orthorhombic KI (Cmcm, no. 63) | DFT (LDA) | volume 36 Å³ per atom [lab value: KI (Fm-3m): volume 44.09 Å³/atom (diffraction)]